Compound	Space group	System	Theory	Remark	Result	experiment
η-AuSn₄	Ccce, no. 68	+1.6% isotropic strain within the (001) plane	MACE-MPA-0 (machine-learned potential)	-	atomic volume 26.6 Å³ per atom	unstrained AuSn4 (Aea2): volume = 24.84 Å³/atom (diffraction)
Ta	Im-3m	+2% uniaxial strain along [001], other dimensions held	r²SCAN	-	density of electronic states g(E) within roughly 0.2 eV on either side of the Fermi level 1.304 states/eV per atom; mean carrier speed at the Fermi energy 5.980 10⁵ m/s; isotropically averaged Drude plasma energy 8.644 eV; ħω_p,ab 8.719 eV; c-axis unscreened plasma energy 8.490 eV; direction-averaged resistivity scaling figure of merit (ρ_0λ) 4.434 10⁻¹⁶ Ω m²	unstrained Ta (Im-3m): plasma energy = 6.2 eV, plasma energy = 7.2 eV (295 K, Drude fit)
V₂Ru₂CoPt₃ intermetallic	Fmmm, no. 69	-	SevenNet-l3i5 (machine-learned potential)	-	atomic volume 13.9 Å³ per atom	-
Rb2SeBr4I2	C2/m	-	LDA	doubtful	electron effective mass m* 0.33 mₑ	-
Cd₂S₂Se₂Sn	Fmm2, no. 42	-	PBEsol	doubtful	static ε_r 10.2	-
Cr₂La₂O₃Se₂	I4/mmm, no. 139	-	r2SCAN+SOC	not the ground state	density of electronic states g(E) within roughly 0.2 eV on either side of the Fermi level 0.271 states/eV per atom; max. atomic spin moment m_s 3.719 μB; maximum absolute local orbital moment 0.019 μB	-
Cu4P	I4/m	-	MACE-MPA-0 (machine-learned potential)	-	K_0 129 GPa	-
TiCu	Pmma	-	PBEsol	doubtful: it relaxed to a cell whose proportions differ from the given one's by over 8%	magnetic moment per atom 0.12 μ_B/atom	-
Mg₆O₃SSe₂	P1, no. 1	-	GW (G₀W₀@HSE06)	-	calculated E_g (direct) 3.913 eV	-
ClCs₅F₄	C2/m, no. 12	+3.38% [100]/[010] shear strain	LDA	-	calculated E_g (direct) 5.314 eV	-
S₂Se₄Ta₂W	Cm, no. 8	-	r2SCAN+D3(BJ)	-	heat of formation -0.96 eV/atom	-
wolframite indium orthotantalate	P2/c, no. 13	+4.5% [100]/[010] shear strain	r²SCAN	-	lowest Γ-point phonon frequency excluding acoustic modes (imaginary reported as negative) 107.3 1/cm; ⟨ε_∞⟩ 4.481; polarization-averaged long-wavelength refractive index 2.117	-